Benchmark for C10H12N2 (P21/c)

Volume
- calculated, r2SCAN+D3(BJ): 8.434 Å³/atom
- calculated, rVV10: 8.494 Å³/atom
- calculated, r2SCAN+rVV10: 8.34 Å³/atom
- expt.: 9.28 Å³/atom (298 K, diffraction)